First-principles data

## cubic potassium hexachlorostannate (Fm-3m)
DFT-LDA results
volume per atom: 25.0 Å³/atom
experimental value: volume = 27.64 Å³/atom (diffraction)

## kyanite (Al2SiO5) (P-1), -2.4% uniaxial strain along [100], other dimensions held
r²SCAN results
nearest-neighbor distance averaged over all atoms: 1.712 Å
min. O–1NN distance: 1.616 Å
distance from O to its farthest first-shell neighbor: 1.969 Å